crystal & symmetry & case & experimental value & theory & result \\
\hline
Sr₃CaHg₄O₈ & Pm & - & - & HSE06 hybrid DFT & calculated band gap 1.5 eV \\
Sr₂GePtO₆ & Fm3̄m & - & - & DFT (PBEsol) & calculated band gap 0.0 eV \\
WRu4NiAl2 & R-3m & +2.4% biaxial strain in the (10-10) plane & - & PET-OMAD-S (machine-learned potential) & volume 14 Å³/atom \\
SrMg₂Hg₆ & Immm & +2.4% isotropic strain within the (001) plane & - & DFT (PBEsol) & volume 24 Å³/atom \\
SrLaO4 & Cm & - & - & r2SCAN meta-GGA & density of states within about 0.4 eV of the Fermi level 0.985 states/eV per atom \\
CaEu₂Al₆Ge₆ & P3̄1m & - & - & PET-OMat-S (machine-learned potential) & elastic constant C44 32.70 GPa; Poisson's ratio (Hill average) 0.267; longitudinal speed of sound in a polycrystal 4.494 km/s; transverse speed of sound in a polycrystal 2.534 km/s; elastic Debye temperature 298.5 K \\
CsH2PO4 & Fdd2 & - & CsH2PO4 (P21/m): volume 14.67 Å³/atom (diffraction) & MACE-MPA-0 (machine-learned potential) & volume 16 Å³/atom \\
antiperovskite Ca₃SnO & - & [111] axis strained uniaxially by +0.75% & unstrained Ca3SnO (Pm-3m): volume 22.59 Å³/atom (diffraction) & DFT (PBEsol) & volume 22 Å³/atom \\
Mo₃Al₄ & I4/mmm & - & - & DFT (PBEsol) & lowest optical phonon at the zone centre (negative if imaginary) 113.6 cm⁻¹ \\
ReSTe & P63mc & - & - & optB88-vdW & lowest optical phonon at the zone centre (negative if imaginary) 25.54 cm⁻¹ \\
Ru2CoNiAl4 & Immm & - & - & DFT (PBEsol) & calculated band gap 0.0 eV \\
MgAu₂Ga & P6₃/mmc & +1.5% biaxial (112̄0) strain at constant perpendicular cell length & - & DFT (PBEsol) & density of states within about 0.2 eV of the Fermi level 0.223 states/eV per atom; energy relative to the unstrained cell 5.415 meV/atom; mean in-plane stress, positive in tension 3.221 GPa \\